DFT results

Crystal  Symmetry  Case  Theory  Remark  Result  expt.
CaCuCrF$_6$  P$\bar{3}$1c  -  PBE+U  -  magnetization M 0.3 μB/atom  -
epsilon-FeSi  P2$_1$3  +2% (111) biaxial strain  GW (G0W0@PBE)  doubtful: the step to a band edge, which was taken from another method's bands, may not hold here  computed direct gap E$_g$,dir 0.282 eV  unstrained FeSi (cubic FeSi (B20), P213): smallest direct gap 0.07 eV (single crystal, 7 K, spectroscopic ellipsometry)
MoSe$_2$  -  ultrathin sheet, uniaxial strain of +1% parallel to the shortest primitive vector  PET-MAD-S 1.6 (machine-learned potential)  -  softest optical mode frequency at q = 0 (negative if unstable) 154.1 cm-1  -
Ag$_2$PtH$_4$  I4/mmm  -  DFT (PBEsol)  -  volumetric mass density 9.417 g/cm3; mean distance to the closest neighbouring atom 1.852 Å; unit cell dimension a 5.092 Å; lattice parameter c 5.643 Å; ⟨d⟩ from the Ag site to its 8 NNs 2.290 Å  -
CoPdNi$_2$Ge$_4$  Pm  -  DFT (PBEsol)  -  heat of formation -0.4 eV atom⁻¹  -
Sn$_3$Ge$_4$Se$_4$Te$_3$  R3m  +2.4% (0001) biaxial strain, out-of-plane dimension fixed  SevenNet-0 (machine-learned potential)  -  strain energy E$_s$ 9.306 meV atom⁻¹; ⟨σ$_∥$⟩ (tension positive) 2.100 GPa  -
TiBiFe2O6  R3  +1% biaxial strain in the (0001) plane  DFT (PBEsol)  -  lattice strain Δd/d$_0$ of the (0001) planes -1.251 %  -
NaLiS  P6$_3$/mmc  -  DFT (PBEsol)  -  electron band mass 0.29 m_0  -